When CrAlCdS4 (Imma) is calculated with WC (remark: doubtful: it includes the strain energy of another functional's geometry), the energy of mixing from CdCr2S4 and CdAl2S4 in the Fd-3m structure is -2.273 meV/atom.
When a sheet of Hf3ZrSe8 (P-3m1) (2 layers) is calculated with PBE+D3(BJ), the hole mass (harmonic mean over directions) is 0.177 m_e.
We ran PBE+D3(BJ) on an ultrathin sheet of 2H-VS2 (2L) and found that its density of states within about 0.2 eV of the Fermi level is 0.347 states/eV per atom, its spin polarisation near the Fermi level is -23.55 % and its largest spin moment on one atom is 0.796 μB.
We ran GGA-PBE on a (001)-oriented surface of B27 FeB (film 8.0 angstroms in thickness) and found that its net moment is 0.87 μB per atom.
When NiSi (Pmmn) is calculated with r²SCAN, the lattice constant c is 4.671 Å. In experiments on it, c = 4.698 Å (powder XRD, on the paper's own axes).
We ran HSE06@PBE on the (001) surface of CdSnO3 (C2/m) (14.1 Å film) and found that its electron affinity is 5.91 eV.
We ran r2SCAN+rVV10 on K4Ag2SbBi (Amm2) (remark: doubtful: it includes the strain energy of another functional's geometry) and found that its energy of formation is -0.43 eV per atom.
We ran HSE on 3C-SiC (F-43m) and found that its calculated widest gap near the Fermi level is 2.263 eV and its calculated gap between filled and empty levels is 2.263 eV. As measured, it has a band gap of 2.3 eV (β (cubic, 3C)).
When the (100) surface of BaNiS2 (P4/nmm) (4.3 Å film) is calculated with rSCAN (remark: doubtful: it includes the strain energy of another functional's geometry), the surface energy is 0.63 J/m².
When NbZrHfN3 (Imm2) is calculated with r²SCAN, the density of states within about 0.4 eV of the Fermi level is 0.321 states/eV per atom.
We ran MACE-MPA-0 (machine-learned potential) on a (100)-oriented surface of PtPdS2 (P2/m) (film 21.4 angstroms in thickness) and found that its surface energy is 0.67 J/m².
When a (11-20)-oriented surface of AlBN2 (P3m1) (film 7.1 angstroms in thickness) is calculated with WC, the calculated band gap is 2.51 eV.
We ran PBE+D3(BJ) on an ultrathin sheet of 1T-TaS2 (P-3m1) (4L) and found that its work function is 5.09 eV. Measurements on TaS2 (P-3m1) find a work function of 5.2 eV.
When beta-WSi2 is calculated with LDA (remark: doubtful: it includes the strain energy of another functional's geometry), the energy of formation is -0.36 eV per atom. In experiments on WSi2 (I4/mmm), the formation enthalpy is -91.8 kJ/mol, or -0.317 eV/atom.
When a (11-20)-oriented surface of NaNCO (R3m) (film 5.2 angstroms in thickness) is calculated with HSE06@PBE, the ionization potential is 6.98 eV.
We ran GGA-PBE on a Pb-for-Pt substitution (Pb_Pt) in PdPtFe6 (P4/mmm) (1 in every 4 substituted) and found that its lattice constant a is 5.293 Å, its lattice constant c is 3.755 Å, its mean distance from the doped site to its 12 nearest neighbours is 2.725 Å and its change in volume per atom is 1.239 %.
We ran GGA-PBE on the (10-10) surface of CoCu (P-3m1) (6.5 Å film) and found that its surface energy is 1.84 J/m².
We ran PBE+D3(BJ) on a (10-10)-oriented surface of ordered Mg0.5Zn0.5O (R-3m) (film 5.2 angstroms in thickness) and found that its electron affinity is 3.34 eV.
We ran GGA-PBE on TaNbMoWSe8 (Pmm2) (remark: doubtful: it includes the strain energy of another functional's geometry) and found that its energy of mixing from TaNbW2Se8 and TaNbMo2Se8 in the Pmm2 structure is -1.120 meV/atom.
We ran r2SCAN+rVV10 on an ultrathin sheet of GeBi2Te4 (R3m) (1 layer thick) (remark: doubtful) and found that its electron affinity is 4.13 eV.
When the (100) surface of CoNiCu (C2/m) (18.3 Å film) is calculated with LDA (remark: doubtful: it includes the strain energy of another functional's geometry), the surface energy is 2.84 J/m².
We ran GGA-PBEsol on Mg2CaP2O8 (R3m) (remark: doubtful: the cell and its end members may not have kept one structure) and found that its energy of mixing from Ca3P2O8 and Mg3P2O8 in the R-3m structure is 44.05 meV/atom.
We ran LDA (VWN) on a (11-20)-oriented surface of Ag (R-3m) (film 5.7 angstroms in thickness) and found that its density of states within about 0.2 eV of the Fermi level is 0.370 states/eV per atom.
We ran vdW-DF2 on B1 HfC (remark: doubtful: it includes the strain energy of another functional's geometry) and found that its energy of formation is -1.02 eV per atom. As measured, it has a formation enthalpy of -1.13 eV/atom (NaCl type).
We ran GGA-PBE on Cl substituting for Se in a sheet of ZrSnS2Se2 (25% Cl) and found that its height between the outermost atoms is 3.358 Å, its mean distance from the doped site to its 3 nearest neighbours is 2.835 Å and its change in area per atom is 3.052 %.
We ran r2SCAN+D3(BJ) on a (001)-oriented surface of B1 CsCl (film 6.9 angstroms in thickness) and found that its surface energy is 0.15 J/m².
When the (100) surface of TaSiAs (P4/nmm) (5.2 Å film) is calculated with GGA-PBEsol, the surface energy is 2.24 J/m².
When a (100)-oriented slab of Ga2O3 (about 12 Å thick, with indium in place of the outermost gallium) is calculated with LDA, the electron affinity is 5.14 eV.
We ran LDA on a neutral Hf vacancy in Hf2ZrS6 (P-3m1) (36-atom cell) (remark: doubtful: the moment doesn't fit the electron count, so bands are partly filled on this k-mesh) and found that its net spin moment of the cell is 1.625 μB and its largest spin moment on one atom is 0.259 μB.
When a sheet of BiSbSeTe2 (Pm) (1 layer) is calculated with LDA (remark: doubtful), the electron affinity is 4.66 eV.
When a (001)-oriented surface of NbLiO3 (C2/c) (film 14.7 angstroms in thickness) is calculated with r²SCAN, the surface energy is 2.31 J/m².
When the (11-20) surface of CdMnTe2 (P-3m1) (6.4 Å film) is calculated with GGA-PBE, the density of states within about 0.2 eV of the Fermi level is 0.336 states/eV per atom, the spin polarisation near the Fermi level is 33.62 % and the largest spin moment on one atom is 4.286 μB.